Compound	Symmetry	System	Theory	Remark	Result	experiment
AsBiO10PSb	P1	-	BLYP	-	hole mass (harmonic mean over directions) 2.446 m_e	-
S2W	P6_3/mmc	two-dimensional (2D) nanosheet, N = 2 layers	GLLB-SC	-	hole mass (harmonic mean over directions) 0.880 m_e	-
ordered AlSb0.4As0.6	Cm	-	PBEsol	-	hole mass (harmonic mean over directions) 0.319 m_e	-
ordered Mg0.2Zn0.8S	R3m	-	PBE+D4	-	hole mass (harmonic mean over directions) 0.460 m_e	-
O6PbSrTiZr	I-4	-	PBE	doubtful	hole mass (harmonic mean over directions) 1.291 m_e	-
Cs2PdPt2S4	C2/m	-	optB88-vdW	-	hole mass (harmonic mean over directions) 2.334 m_e; energy of mixing from Cs2Pt3S4 and Cs2Pd3S4 in the Fmmm structure -4.411 meV/atom	-
3R-MoS2	-	-	PBE+D3(BJ)	-	hole mass (harmonic mean over directions) 0.686 m_e	MoS2 (2H, P63/mmc): hole mass 0.8 m_e (in the basal plane, 20 K, ARPES)
ordered SnSe1.25S0.75	Cm	two-dimensional (2D) nanosheet, N = 2 layers	LDA	-	hole mass (harmonic mean over directions) 0.394 m_e	-
HfS8Sn2Ti	C2/m	-	r2SCAN	doubtful	hole mass (harmonic mean over directions) 0.397 m_e	-
AlO3Sc	Imma	-	r2SCAN	-	hole mass (harmonic mean over directions) 1.312 m_e	-
AlGa2In5Se5Te3	Pm	-	LDA	doubtful: the gap is so narrow that the bands may be inverted	hole mass (harmonic mean over directions) 0.121 m_e	-
I4S3Sb4Se	Pm	-	PBE+D3(BJ)	-	hole mass (harmonic mean over directions) 1.121 m_e; energy of mixing from SbSeI and SbSI in the Pnma structure 1.884 meV/atom	-
InAlO3	R3c	-	PBEsol	-	hole mass (harmonic mean over directions) 2.707 m_e; shear modulus (Hill average) 101.8 GPa; Young's modulus (Hill average) 257.2 GPa; elastic constant C11 375.9 GPa; elastic constant C12 155.3 GPa; elastic constant C13 92.34 GPa	-
HgMgTe3Zn	P3m1	-	PBE	-	hole mass (harmonic mean over directions) 0.164 m_e	-
AlLaO8Ta2	Cm	-	PBE	doubtful	hole mass (harmonic mean over directions) 3.189 m_e	-
ZrSn2GeO8	I-4	-	PBE	-	hole mass (harmonic mean over directions) 3.106 m_e	-
ordered Mg0.5Zn0.5Cl2	Pc	-	LDA	-	hole mass (harmonic mean over directions) 1.165 m_e	-
AlGaPSb	Cm	-	PBE+D3(BJ)	-	hole mass (harmonic mean over directions) 0.168 m_e	-
Ge6Hf5Ni3Pt3Zr	Pmm2	-	PBEsol	-	hole mass (harmonic mean over directions) 0.483 m_e; energy of mixing from Zr2NiPtGe2 and Hf2NiPtGe2 in the P-4m2 structure -1.402 meV/atom	-
B3Cs4GaSe12	P1	-	mBJ	-	hole mass (harmonic mean over directions) 2.262 m_e	-
K6O5S	P31m	-	LDA	-	hole mass (harmonic mean over directions) 2.253 m_e	-
TiSiC2	R3m	-	LAK	-	hole mass (harmonic mean over directions) 1.429 m_e	-
GeHf2N8Si2Sn	Pm	-	PBEsol	doubtful	hole mass (harmonic mean over directions) 1.460 m_e	-
GeHfO6Si	P1	-	PBEsol	doubtful	hole mass (harmonic mean over directions) 4.517 m_e	-
ordered InTe0.5Se0.5	P6_3mc	two-dimensional (2D) nanosheet, 1-layer-thick film	r2SCAN+D3(BJ)	-	hole mass (harmonic mean over directions) 0.239 m_e	-
epsilon-InSe	P-6m2	-	vdW-DF2	doubtful: the gap is so narrow that the bands may be inverted	hole mass (harmonic mean over directions) 0.067 m_e	InSe (hexagonal): hole mass 0.5 m_e (in the basal plane)
InMgO5P	P2_1/c	-	RPBE	doubtful	hole mass (harmonic mean over directions) 4.308 m_e	-
ordered SnS0.5Se0.5	Pmc2_1	two-dimensional (2D) nanosheet, N = 3 layers	LDA	-	hole mass (harmonic mean over directions) 0.227 m_e	-
ordered In0.4Al0.6Sb	Imm2	-	PBEsol	-	hole mass (harmonic mean over directions) 0.282 m_e	-
Al7As2P3Sb2	P1	-	vdW-DF-cx	-	hole mass (harmonic mean over directions) 0.320 m_e	-
InO3Sc	R32	-	TPSS	-	hole mass (harmonic mean over directions) 1.418 m_e	-
Al4Ta3NbO16	Immm	-	mBJ	-	hole mass (harmonic mean over directions) 1.878 m_e	-